Computed values

| formula | space group | system | theory | modulus of rigidity (G) [GPa] | Young modulus [GPa] | experiment |
|---|---|---|---|---|---|---|
| BaBe2N2 | I4/mcm | - | r²SCAN | 64 | 159 | - |
| MgNi4Si | Cmmm | - | r²SCAN | 81 | 209 | - |
| Mo3Si2 | P4/mbm | no spin | GGA-PBE | 89 | 236 | - |
| Gd2Nb3N5 | P63/mmc | - | r²SCAN | 162 | 402 | - |
| Ti4Mo2IrCu | P4/mmm | - | r²SCAN | 82 | 215 | - |
| Ca2RuRhIn2 | P21/m | spin-paired calculation | r²SCAN | 27 | 74 | - |
| FeBe5 | F-43m | - | r²SCAN | 122 | 280 | - |
| HgNiMnO4 | Imma | - | GGA-PBE | 35 | 97 | - |
| CrB2 | P63/mmc | - | r²SCAN | 234.8 | 550 | CrB2 (P6/mmm): shear modulus 175 GPa (single crystal, 300 K, rectangular parallelepiped resonance), Young's modulus 540 GPa |
| Zr5B6H4 | R-3m | - | GGA-PBE | 144 | 347 | - |
| LaCd5Sb4 | P-3m1 | - | r²SCAN | 14 | 37 | - |
| Re2RuAl2 | I4/mmm | - | r²SCAN | 135 | 343 | - |